PET-OMat-S (machine-learned potential) run on tetragonal MnCoPd3Ni3 [P-4m2] finished: Voigt–Reuss–Hill shear modulus = 69.36 GPa, VRH Young's modulus = 181.0 GPa, stiffness matrix element C11 = 206.2 GPa, stiffness matrix element C12 = 139.8 GPa, stiffness matrix element C13 = 120.7 GPa, stiffness matrix element C33 = 218.1 GPa
GGA-PBE run on cubic KAgSiF6 [F-43m] finished: Voigt–Reuss–Hill shear modulus = 9.82 GPa, VRH Young's modulus = 27.19 GPa, stiffness matrix element C11 = 57.63 GPa, stiffness matrix element C12 = 29.86 GPa, stiffness matrix element C44 = 7.77 GPa
GGA-PBE run on cubic calcium metastannate finished: Voigt–Reuss–Hill shear modulus = 82.86 GPa, VRH Young's modulus = 209.5 GPa, stiffness matrix element C11 = 291.4 GPa, stiffness matrix element C12 = 76.57 GPa, stiffness matrix element C44 = 69.58 GPa; vs measured: CaSnO3 (Pnma): shear modulus = 89.3 GPa (powder, ultrasonic interferometry)
PET-OMat-S (machine-learned potential) run on cubic magnesium monosulfide [Fm-3m], with the lattice vectors of MgSe finished: Voigt–Reuss–Hill shear modulus = 29.90 GPa, VRH Young's modulus = 71.13 GPa, stiffness matrix element C11 = 58.30 GPa, stiffness matrix element C12 = 28.08 GPa, stiffness matrix element C44 = 47.11 GPa, polycrystalline Poisson's ratio ν (Hill average) = 0.189
PET-OMAD-S (machine-learned potential) run on Ga2Al3P4As [R3m] finished: Voigt–Reuss–Hill shear modulus = 41.56 GPa, VRH Young's modulus = 105.8 GPa, stiffness matrix element C11 = 142.0 GPa, stiffness matrix element C12 = 50.16 GPa, stiffness matrix element C13 = 40.78 GPa, stiffness matrix element C33 = 151.3 GPa
SevenNet-0 (machine-learned potential) run on Tl2Al2SO3 [R-3m] finished: Voigt–Reuss–Hill shear modulus = 23.21 GPa, VRH Young's modulus = 62.62 GPa, stiffness matrix element C11 = 143.4 GPa, stiffness matrix element C12 = 71.22 GPa, stiffness matrix element C13 = 31.18 GPa, stiffness matrix element C33 = 94.84 GPa
PET-OMat-S (machine-learned potential) run on Ce2Co2AlAs [P4mm] finished: Voigt–Reuss–Hill shear modulus = 18.62 GPa, VRH Young's modulus = 50.43 GPa, stiffness matrix element C11 = 103.4 GPa, stiffness matrix element C12 = 39.81 GPa, stiffness matrix element C13 = 35.45 GPa, stiffness matrix element C33 = 92.08 GPa
DFT-LDA run on AlAsO4 [I-4] finished: Voigt–Reuss–Hill shear modulus = 17.11 GPa, VRH Young's modulus = 41.39 GPa, stiffness matrix element C11 = 53.77 GPa, stiffness matrix element C12 = -7.94 GPa, stiffness matrix element C13 = 20.72 GPa
SevenNet-l3i5 (machine-learned potential) run on rhombohedral CrMoC2 [R-3m] finished: Voigt–Reuss–Hill shear modulus = 94.40 GPa, VRH Young's modulus = 258.1 GPa, stiffness matrix element C11 = 462.9 GPa, stiffness matrix element C12 = 263.2 GPa, stiffness matrix element C13 = 273.5 GPa, stiffness matrix element C33 = 379.7 GPa
MACE-MPA-0 (machine-learned potential) run on tetragonal Ti7Ru3Al4 [P4mm] finished: Voigt–Reuss–Hill shear modulus = 54.49 GPa, VRH Young's modulus = 143.6 GPa, stiffness matrix element C11 = 236.5 GPa, stiffness matrix element C12 = 78.15 GPa, stiffness matrix element C13 = 115.8 GPa, stiffness matrix element C33 = 131.0 GPa
PET-OMAD-S (machine-learned potential) run on trigonal Cd2ZnS2Se [P3m1] finished: Voigt–Reuss–Hill shear modulus = 20.32 GPa, VRH Young's modulus = 54.78 GPa, stiffness matrix element C11 = 88.46 GPa, stiffness matrix element C12 = 43.67 GPa, stiffness matrix element C13 = 42.03 GPa, stiffness matrix element C33 = 109.1 GPa
SevenNet-l3i5 (machine-learned potential) run on orthorhombic ordered NbAs0.25P0.75 [Pmm2] finished: Voigt–Reuss–Hill shear modulus = 93.08 GPa, VRH Young's modulus = 238.2 GPa
Stillinger-Weber (force field) run on trigonal ordered Hg0.5Zn0.5S [P3m1] finished: Voigt–Reuss–Hill shear modulus = 28.08 GPa, VRH Young's modulus = 76.04 GPa, stiffness matrix element C11 = 130.3 GPa, stiffness matrix element C12 = 67.35 GPa, stiffness matrix element C13 = 63.89 GPa, stiffness matrix element C33 = 130.0 GPa
rev-vdW-DF2 run on trigonal HfSSe [P3m1] finished: Voigt–Reuss–Hill shear modulus = 25.95 GPa, VRH Young's modulus = 62.90 GPa, stiffness matrix element C11 = 130.2 GPa, stiffness matrix element C12 = 25.49 GPa, stiffness matrix element C13 = 8.56 GPa
PET-OMAD-S (machine-learned potential) run on monoclinic ordered GaP0.8As0.2 [Cm] finished: Voigt–Reuss–Hill shear modulus = 44.06 GPa, VRH Young's modulus = 110.5 GPa, polycrystalline Poisson's ratio ν (Hill average) = 0.254, Vickers hardness predicted by an empirical model = 6.653 GPa, longitudinal wave velocity of the polycrystalline aggregate = 5.504 km s⁻¹, transverse wave speed c_T in a polycrystalline solid = 3.159 km s⁻¹
PET-MAD-S 1.6 (machine-learned potential) run on tetragonal In2AlSbAs2 [I-4m2] finished: Voigt–Reuss–Hill shear modulus = 27.33 GPa, VRH Young's modulus = 70.60 GPa, stiffness matrix element C11 = 97.46 GPa, stiffness matrix element C12 = 28.36 GPa, stiffness matrix element C13 = 43.90 GPa, stiffness matrix element C33 = 81.11 GPa
PET-MAD-S 1.6 (machine-learned potential) run on GaAl2P3 [I-4m2] finished: Voigt–Reuss–Hill shear modulus = 47.92 GPa, VRH Young's modulus = 119.7 GPa, stiffness matrix element C11 = 152.7 GPa, stiffness matrix element C12 = 27.35 GPa, stiffness matrix element C13 = 58.22 GPa, stiffness matrix element C33 = 122.6 GPa
PET-OMAD-S (machine-learned potential) run on tetragonal ordered Mg0.2Cd0.8S0.8Se0.2 [I-4m2] finished: Voigt–Reuss–Hill shear modulus = 16.02 GPa, VRH Young's modulus = 43.96 GPa, stiffness matrix element C11 = 84.46 GPa, stiffness matrix element C12 = 37.54 GPa, stiffness matrix element C13 = 51.14 GPa, stiffness matrix element C33 = 66.46 GPa
PET-MAD-S 1.6 (machine-learned potential) run on tetragonal LiSb [P4/mmm] finished: Voigt–Reuss–Hill shear modulus = 14.74 GPa, VRH Young's modulus = 39.52 GPa, stiffness matrix element C11 = 103.0 GPa, stiffness matrix element C12 = 26.07 GPa, stiffness matrix element C13 = 17.26 GPa, stiffness matrix element C33 = 60.06 GPa
PET-OMat-S (machine-learned potential) run on cubic ordered ZnTe0.25Se0.75 [P-43m] finished: Voigt–Reuss–Hill shear modulus = 25.77 GPa, VRH Young's modulus = 66.25 GPa, stiffness matrix element C11 = 73.17 GPa, stiffness matrix element C12 = 40.55 GPa, stiffness matrix element C44 = 35.02 GPa
MACE-MPA-0 (machine-learned potential) run on SrTiO3 [Pm-3m], on the lattice of SrNbO3 finished: Voigt–Reuss–Hill shear modulus = 77.63 GPa, VRH Young's modulus = 188.5 GPa, stiffness matrix element C11 = 190.6 GPa, stiffness matrix element C12 = 69.54 GPa, stiffness matrix element C44 = 91.68 GPa, polycrystalline Poisson's ratio ν (Hill average) = 0.214; vs measured: unstrained SrTiO3 (Pm-3m): Young's modulus = 267 GPa, C11 = 318 GPa (single crystal), Poisson's ratio = 0.23; unstrained SrTiO3 (cubic, Pm-3m): C12 = 100.64 GPa (single crystal, 298 K), C44 = 121.5 GPa (single crystal, 298 K); unstrained SrTiO3 (perovskite, Pm-3m): shear modulus = 116.78 GPa (298 K, Hill average of single-crystal elastic constants, ultrasonic pulse)
SevenNet-0 (machine-learned potential) run on cubic elemental tantalum [Im-3m] finished: Voigt–Reuss–Hill shear modulus = 10.81 GPa, VRH Young's modulus = 31.84 GPa, stiffness matrix element C11 = 227.3 GPa, stiffness matrix element C12 = 183.4 GPa, stiffness matrix element C44 = 6.44 GPa; vs measured: shear modulus = 70 GPa, Young's modulus = 186 GPa (body-centered cubic, 298 K), C11 = 264 GPa (bcc, single crystal), C12 = 157 GPa (bcc, single crystal, 300 K, adiabatic), C44 = 82 GPa (bcc)
EAM (force field) run on tetragonal Co3Pt2Pd [P4/mmm] finished: Voigt–Reuss–Hill shear modulus = 66.06 GPa, VRH Young's modulus = 180.0 GPa, stiffness matrix element C11 = 326.6 GPa, stiffness matrix element C12 = 145.5 GPa, stiffness matrix element C13 = 194.4 GPa, stiffness matrix element C33 = 247.3 GPa
GGA-PBE run on zinc-blende aluminium antimonide, with the lattice vectors of GaSb finished: Voigt–Reuss–Hill shear modulus = 28.87 GPa, VRH Young's modulus = 72.95 GPa, stiffness matrix element C11 = 78.35 GPa, stiffness matrix element C12 = 37.87 GPa, stiffness matrix element C44 = 36.63 GPa; vs measured: unstrained AlSb (F-43m): shear modulus = 31.9 GPa, Young's modulus = 83 GPa (polycrystal, 298 K), C12 = 44.27 GPa (single crystal, 300 K); unstrained AlSb (ZnS type, F-43m): C11 = 89.4 GPa (single crystal, adiabatic); unstrained AlSb (cubic, F-43m): C44 = 40.8 GPa
SevenNet-0+D3(BJ) (machine-learned potential) run on monoclinic In2GeSiO7 [Cm] finished: Voigt–Reuss–Hill shear modulus = 47.91 GPa, VRH Young's modulus = 128.3 GPa, polycrystalline Poisson's ratio ν (Hill average) = 0.339, longitudinal wave velocity of the polycrystalline aggregate = 6.117 km s⁻¹, transverse wave speed c_T in a polycrystalline solid = 3.018 km s⁻¹, Debye temperature from elastic constants = 432.4 K
PET-OMAD-S+D3(BJ) (machine-learned potential) run on GaAlP2 [R3m] finished: Voigt–Reuss–Hill shear modulus = 43.80 GPa, VRH Young's modulus = 112.3 GPa, stiffness matrix element C11 = 153.5 GPa, stiffness matrix element C12 = 56.41 GPa, stiffness matrix element C13 = 47.13 GPa, stiffness matrix element C33 = 163.7 GPa
MACE-MPA-0+D3(BJ) (machine-learned potential) run on tetragonal ordered Ca0.5Sr0.5HfO3 [P4/mmm] finished: Voigt–Reuss–Hill shear modulus = 90.63 GPa, VRH Young's modulus = 231.5 GPa, stiffness matrix element C11 = 357.0 GPa, stiffness matrix element C12 = 82.19 GPa, stiffness matrix element C13 = 80.22 GPa, stiffness matrix element C33 = 359.4 GPa
PET-MAD-S 1.6 (machine-learned potential) run on cubic ordered Al0.75In0.25N [Pm-3m] finished: Voigt–Reuss–Hill shear modulus = 171.6 GPa, VRH Young's modulus = 420.4 GPa, stiffness matrix element C11 = 391.6 GPa, stiffness matrix element C12 = 185.9 GPa, stiffness matrix element C44 = 241.8 GPa
GGA-PBEsol run on tetragonal ordered Zn2Sn0.5Si0.5O4 [I-4] finished: Voigt–Reuss–Hill shear modulus = 31.29 GPa, VRH Young's modulus = 86.14 GPa, stiffness matrix element C11 = 137.4 GPa, stiffness matrix element C12 = 106.8 GPa, stiffness matrix element C13 = 102.6 GPa
PET-OMAD-S (machine-learned potential) run on tetragonal ordered Sn0.5Ge0.5S [P4/mmm] finished: Voigt–Reuss–Hill shear modulus = 28.08 GPa, VRH Young's modulus = 74.06 GPa, stiffness matrix element C11 = 103.8 GPa, stiffness matrix element C12 = 78.96 GPa, stiffness matrix element C13 = 21.31 GPa, stiffness matrix element C33 = 161.7 GPa
SevenNet-0 (machine-learned potential) run on trigonal Cs5RbF6 [P-3m1] finished: Voigt–Reuss–Hill shear modulus = 10.50 GPa, VRH Young's modulus = 26.47 GPa, stiffness matrix element C11 = 31.95 GPa, stiffness matrix element C12 = 11.17 GPa, stiffness matrix element C13 = 12.36 GPa, stiffness matrix element C33 = 29.84 GPa
PET-MAD-S 1.6 (machine-learned potential) run on trigonal In2Al4N5P [P3m1] finished: Voigt–Reuss–Hill shear modulus = 60.09 GPa, VRH Young's modulus = 159.4 GPa, stiffness matrix element C11 = 239.6 GPa, stiffness matrix element C12 = 103.1 GPa, stiffness matrix element C13 = 99.05 GPa, stiffness matrix element C33 = 300.1 GPa